{"formula": "K2ThI6 (potassium thorium iodide)", "sg": "#162", "xc": "RS-DDH", "computed electronic band gap [eV]": 5.38}
{"formula": "Co2MnNiB2", "sg": "Fmm2", "case": "+2.25% shear strain between [001] and [100]", "xc": "r²SCAN", "electronic DOS in a window of about ±0.2 eV centered on the Fermi energy [states/eV per atom]": 0.294, "electron spin polarization in an energy window around EF [%]": -26.42, "largest on-site spin moment [μB]": 3.176, "E_strained − E_unstrained [meV per atom]": 1.954, "shear stress τ [GPa]": 3.083}
{"formula": "ordered ZnIn0.5Al1.5O4", "sg": "#166", "xc": "PET-OMat-S (machine-learned potential)", "elastic stiffness coefficient c44 [GPa]": 70.62, "Poisson's ratio (Hill)": 0.285, "polycrystalline P-wave velocity [km/s]": 7.373, "vt (polycrystal) [km/s]": 4.041, "θD from elastic constants [K]": 610.5}
{"formula": "ScTlTe2 (scandium thallium telluride)", "sg": "#166", "xc": "PBEsol", "average volume per atom [Å³ per atom]": 30.0}
{"formula": "VSe2 (vanadium(IV) selenide)", "sg": "#62", "case": "constrained to the HfSe2 lattice", "xc": "r²SCAN", "remark": "doubtful; without LO-TO splitting", "highest Γ-point phonon frequency [cm-1]": 227}
{"formula": "Mn2GaC (manganese gallium carbide)", "sg": "#12", "xc": "PBEsol", "remark": "doubtful: it relaxed to a cell whose proportions differ from the given one's by over 8%", "lowest optical phonon frequency at Γ (imaginary shown as negative) [cm-1]": 120.6}
{"formula": "dhcp Pd", "sg": "P63/mmc", "xc": "PBEsol", "average volume per atom [Å³ per atom]": 14.6, "experimental value": "Pd (Fm-3m): volume 14.75 Å³/atom (diffraction)"}
{"formula": "Na2SnTeO6", "sg": "#146", "case": "[0001] axis strained uniaxially by -1%", "xc": "PBEsol", "E_strained − E_unstrained [meV per atom]": 0.330, "σ (uniaxial, tension positive) [GPa]": -0.805}
{"formula": "Ba2AuAl2", "sg": "R-3m", "xc": "r²SCAN", "enthalpy of formation [eV atom⁻¹]": -0.44}
{"formula": "PtCoO2 (platinum cobalt oxide)", "sg": "#166", "case": "(0001) in-plane biaxial strain of +2.4%", "xc": "PBEsol", "lowest optical phonon frequency at Γ (imaginary shown as negative) [cm-1]": 160.7}
{"formula": "Sr3WO6 (tristrontium tungstate)", "sg": "#12", "xc": "r²SCAN", "average volume per atom [Å³ per atom]": 14.9}
{"formula": "LuZrTi2P2", "sg": "I4mm", "case": "-1.5% biaxial strain in the (001) plane", "xc": "r2SCAN+D3(BJ)", "electronic DOS in a window of about ±0.2 eV centered on the Fermi energy [states/eV per atom]": 0.627, "E_strained − E_unstrained [meV per atom]": 7.446, "average in-plane normal stress (+ tensile, − compressive) [GPa]": -4.849}
{"formula": "Sr3STe2", "sg": "P-3m1", "xc": "PBEsol", "average volume per atom [Å³ per atom]": 32.6}
{"formula": "Mg2Hg2SeTe3", "sg": "P3m1", "case": "on the lattice of Cd2Hg2SeTe3", "xc": "r²SCAN", "lowest optical phonon frequency at Γ (imaginary shown as negative) [cm-1]": 20.31}
{"formula": "ordered Ca2SnTe0.5Se2.5", "sg": "#12", "xc": "PBEsol", "remark": "doubtful: it relaxed to a cell whose proportions differ from the given one's by over 8%", "average electron effective mass [m₀]": 0.22}
{"formula": "Ba3CoN2O", "sg": "#123", "xc": "PBEsol+SOC", "electronic DOS in a window of about ±0.2 eV centered on the Fermi energy [states/eV per atom]": 0.572, "largest on-site spin moment [μB]": 1.319, "max. abs. orbital moment on a single atom [μB]": 0.116}
{"formula": "TiSiO4 (titanium orthosilicate)", "sg": "#65", "xc": "HSE06", "average electron effective mass [m₀]": 0.87}
{"formula": "Mo2O3 (molybdenum sesquioxide)", "sg": "#167", "case": "under uniaxial strain of +1.5% in the [11-20] direction, other dimensions fixed", "xc": "PBEsol", "electronic DOS in a window of about ±0.2 eV centered on the Fermi energy [states/eV per atom]": 0.162, "E_strained − E_unstrained [meV per atom]": 3.068, "σ (uniaxial, tension positive) [GPa]": 6.214}
{"formula": "AgAlGeS4", "sg": "I-4", "xc": "MACE-MPA-0 (machine-learned potential)", "B0 [GPa]": 34}
{"formula": "CN", "sg": "Pnnm", "case": "-1% uniaxial strain along [010]", "xc": "HSE06", "computed electronic band gap [eV]": 5.37}
{"formula": "intermetallic FeRuRh10", "sg": "#12", "xc": "PBEsol", "remark": "not the ground state", "electronic DOS in a window of about ±0.4 eV centered on the Fermi energy [states/eV per atom]": 1.227, "electron spin polarization in an energy window around EF [%]": 9.70, "G_Hill [GPa]": 165.1, "polycrystalline Young's modulus (Hill) [GPa]": 414.9, "highest Γ-point phonon frequency of the simulation cell [cm-1]": 257.1, "largest on-site spin moment [μB]": 2.839}
{"formula": "TiV2CN2", "sg": "#107", "xc": "PET-OMAD-S (machine-learned potential)", "average volume per atom [Å³ per atom]": 8.9}
{"formula": "ScRuGe", "sg": "P-62m", "xc": "r2SCAN+rVV10", "electronic DOS in a window of about ±0.2 eV centered on the Fermi energy [states/eV per atom]": 0.274}
{"formula": "RbScO2 (rubidium scandium oxide)", "sg": "#122", "xc": "HSE06", "mass per unit volume [g/cm3]": 3.494, "nearest-neighbor distance averaged over all atoms [Å]": 2.216, "lattice constant a [Å]": 5.975, "unit-cell edge length c [Å]": 8.650, "average of the 4 shortest interatomic distances from the Sc site [Å]": 1.983}